Simulation summary

Calculations on Lu<sub>Ru</sub> in pyrite-type RuO<sub>2</sub> (1 out of 8) with r²SCAN yield a lattice constant a of 4.905 Å, a mean distance from the doped site to its 6 nearest neighbours of 2.180 Å and a change in volume per atom of 4.165 %.
Calculations on H<sub>O</sub> (site 2 of 2) in Ag<sub>3</sub>Cd<sub>2</sub>BiO<sub>6</sub> (C2/m) (1 out of 18) with r²SCAN yield a lattice constant a of 5.873 Å, a lattice constant b of 10.16 Å, a lattice constant c of 6.647 Å, a mean distance from the doped site to its 4 nearest neighbours of 2.268 Å and a change in volume per atom of 0.547 %.
With r²SCAN, we obtain for Sn substituting for Sb in GaAlSb2 (I-42d) (1 in 16) a lattice constant a of 6.142 Å, a lattice constant c of 12.38 Å, a mean distance from the doped site to its 4 nearest neighbours of 2.646 Å and a change in volume per atom of 0.083 %.
Calculations on Li<sub>4</sub>SrAs<sub>2</sub> (R-3m) with HSE06 yield a lattice constant a of 4.391 Å, a lattice constant c of 24.00 Å, a density of 3.296 g/cm³, a mean distance to the nearest neighbour of 2.671 Å and a shortest distance between two atoms of 2.546 Å.
With r²SCAN, we obtain for Zn substituting for Ni in MgScNi4 (F-43m) (1 in 16) a lattice constant a of 6.814 Å, a mean distance from the doped site to its 6 nearest neighbours of 2.417 Å and a change in volume per atom of 1.263 %.
With r²SCAN, we obtain for C substituting for Zn in Cu2ZnSnS4 (I-42m) (1 in 4) a lattice constant a of 5.465 Å, a lattice constant c of 10.30 Å, a mean distance from the doped site to its 4 nearest neighbours of 1.863 Å and a change in volume per atom of -2.969 %.
Calculations on Pb<sub>As</sub> (next to 6 Hf) in Hf<sub>3</sub>ZrBi<sub>2</sub>As<sub>2</sub> (P3m1) (1 out of 8) with r²SCAN yield a lattice constant a of 3.979 Å, a lattice constant c of 13.43 Å, a mean distance from the doped site to its 6 nearest neighbours of 2.866 Å and a change in volume per atom of 1.926 %.
With r²SCAN, we obtain for Sc<sub>Hf</sub> in HfNi<sub>2</sub>Cu (I4/mmm) (1 out of 8) a lattice constant a of 3.789 Å, a lattice constant c of 7.249 Å, a mean distance from the doped site to its 12 nearest neighbours of 2.643 Å and a change in volume per atom of -0.179 %.
With r²SCAN, we obtain for Ag substituting for Mg (site 1 of 2) in rhombohedral CoMg₂O₆W (R3) (1 of 8 replaced) a lattice constant a of 5.166 Å, a lattice constant c of 13.83 Å, a mean distance from the doped site to its 6 nearest neighbours of 2.515 Å and a change in volume per atom of 1.319 %.
Calculations on Ni<sub>Cd</sub> in chalcopyrite CdSnP<sub>2</sub> (I-42d) (25% Ni-doped) with r²SCAN yield a lattice constant a of 5.801 Å, a lattice constant c of 11.45 Å, a mean distance from the doped site to its 4 nearest neighbours of 2.215 Å and a change in volume per atom of -5.651 %.
With r²SCAN, we obtain for CaIn<sub>2</sub>Bi<sub>2</sub> (P6<sub>3</sub>/mmc) a lattice constant a of 4.606 Å, a lattice constant c of 18.70 Å, a density of 6.646 g/cm³, a mean distance to the nearest neighbour of 2.971 Å and a shortest distance between two atoms of 2.812 Å.
With r²SCAN, we obtain for Zr<sub>3</sub>MoRu<sub>2</sub>Si<sub>3</sub> (Amm2) a lattice constant a of 3.501 Å, a lattice constant b of 11.88 Å, a lattice constant c of 6.968 Å, a density of 7.517 g/cm³, a mean distance to the nearest neighbour of 2.581 Å and a mean distance from Ru to its 12 nearest neighbours of 2.845 Å.
Calculations on YAsSe (Pnma) with PBEsol yield a lattice constant a of 17.30 Å, a lattice constant b of 3.858 Å, a lattice constant c of 3.881 Å, a density of 6.225 g/cm³, a mean distance to the nearest neighbour of 2.760 Å and a shortest distance between two atoms of 2.565 Å.
Calculations on Ga<sub>Sn</sub> in TaSn<sub>2</sub>S<sub>4</sub>Se<sub>2</sub> (P-3m1) (1 out of 8) with r2SCAN+D3(BJ) yield a lattice constant a of 3.592 Å, a lattice constant c of 18.10 Å, a mean distance from the doped site to its 6 nearest neighbours of 2.532 Å and a change in volume per atom of -1.596 %.
Calculations on Li<sub>Au</sub> in Au<sub>2</sub>AgIn<sub>2</sub>Sn (P-4m2) (1 out of 8) with r²SCAN yield a lattice constant a of 4.650 Å, a lattice constant c of 6.372 Å, a mean distance from the doped site to its 8 nearest neighbours of 2.770 Å and a change in volume per atom of -0.877 %.
Calculations on Ge substituting for Sn in SnTe (Pnma) (1 in 16) with r2SCAN+rVV10 yield a lattice constant a of 12.19 Å, a lattice constant b of 4.390 Å, a lattice constant c of 4.787 Å, a mean distance from the doped site to its 3 nearest neighbours of 2.780 Å and a change in volume per atom of -0.758 %.
With r2SCAN+rVV10, we obtain for Se substituting for Br in Sn3Br2I4 (P-3m1) (25% Se) a lattice constant a of 4.344 Å, a lattice constant c of 20.56 Å, a mean distance from the doped site to its 3 nearest neighbours of 2.823 Å and a change in volume per atom of -2.927 %.
With PBEsol, we obtain for As substituting for Ni in L10 NiPt (P4/mmm) (6.25% As) a lattice constant a of 2.700 Å, a lattice constant c of 3.557 Å, a mean distance from the doped site to its 12 nearest neighbours of 2.672 Å and a change in volume per atom of 0.996 %.
With r²SCAN, we obtain for Sr<sub>Ca</sub> in CaGa<sub>4</sub> (I4/mmm) (1 out of 9) a lattice constant a of 4.331 Å, a lattice constant c of 10.65 Å, a mean distance from the doped site to its 16 nearest neighbours of 3.384 Å and a change in volume per atom of 0.654 %.
Calculations on Pb<sub>V</sub> in corundum-type V<sub>2</sub>O<sub>3</sub> (R-3c) (1 out of 16) with r²SCAN yield a lattice constant a of 5.066 Å, a lattice constant c of 13.91 Å, a mean distance from the doped site to its 6 nearest neighbours of 2.404 Å and a change in volume per atom of 3.018 %.
With r²SCAN, we obtain for vanadium substituting for Zr (site 2 of 2) in Zr<sub>3</sub>Ti<sub>4</sub>N<sub>7</sub> (R-3m) (16.7% V-doped) a lattice constant a of 3.085 Å, a lattice constant c of 52.70 Å, a mean distance from the doped site to its 6 nearest neighbours of 2.117 Å and a change in volume per atom of -2.372 %.
Calculations on ScPt<sub>3</sub>Ga<sub>3</sub> (R-3) with r²SCAN yield a lattice constant a of 6.753 Å and a lattice constant c of 17.60 Å.
With PBEsol, we obtain for a (110) slab of WRu<sub>3</sub>Al<sub>2</sub> (parent-cubic {110} orientation, with a thickness of about 8 Å) a lattice constant a of 4.243 Å, a lattice constant b of 9.113 Å, a mean distance to the nearest neighbour of 2.547 Å and a height between the outermost atoms of 6.502 Å.
With HSE06, we obtain for Te substituting for Lu in M-type LuTaO4 (C2/c) (1 in 4) a lattice constant a of 6.848 Å, a lattice constant b of 11.06 Å, a lattice constant c of 4.968 Å, a mean distance from the doped site to its 8 nearest neighbours of 2.432 Å and a change in volume per atom of 2.605 %.
With r²SCAN, we obtain for CuCoAl (P-62m) a lattice constant a of 6.947 Å, a lattice constant c of 2.586 Å, a density of 6.889 g/cm³, a mean distance to the nearest neighbour of 2.474 Å and a mean distance from Cu to its 13 nearest neighbours of 2.617 Å.
With PBEsol, we obtain for FrPtF<sub>6</sub> (R-3m) a lattice constant a of 5.724 Å and a lattice constant c of 15.94 Å.
With r²SCAN, we obtain for Be substituting for Ga in zinc-blende GaP (F-43m) (1 in 16) a lattice constant a of 5.418 Å, a mean distance from the doped site to its 4 nearest neighbours of 2.201 Å and a change in volume per atom of -1.813 %.
With r²SCAN, we obtain for Ag substituting for Zn in ZnPo (F-43m) (1 in 16) a lattice constant a of 6.333 Å, a mean distance from the doped site to its 4 nearest neighbours of 2.817 Å and a change in volume per atom of 0.360 %.
Calculations on Al<sub>Fe</sub> (next to 8 Fe) in Fe<sub>6</sub>Co<sub>2</sub>PtNi (P4mm) (3.33% Al-doped) with PBEsol yield a lattice constant a of 2.717 Å, a lattice constant c of 15.66 Å, a mean distance from the doped site to its 8 nearest neighbours of 2.475 Å and a change in volume per atom of 0.279 %.
With PBEsol, we obtain for Rh<sub>4</sub>NiAuGa<sub>2</sub> (P4/mmm) a lattice constant a of 4.001 Å and a lattice constant c of 6.821 Å.
With r²SCAN, we obtain for rutile VO<sub>2</sub> a lattice constant a of 4.545 Å, a lattice constant c of 2.836 Å, a density of 4.702 g/cm³, a mean distance to the nearest neighbour of 1.913 Å and a shortest distance between two atoms of 1.913 Å. Experiment gives VO2 (P42/mnm) a = 4.517, c = 2.872 Å (diffraction) and a density of 4.65 g/cm³ (tetragonal, theoretical density).
With r²SCAN, we obtain for Sc3AsS2 (Immm) a lattice constant a of 3.751 Å, a lattice constant b of 5.307 Å and a lattice constant c of 11.24 Å.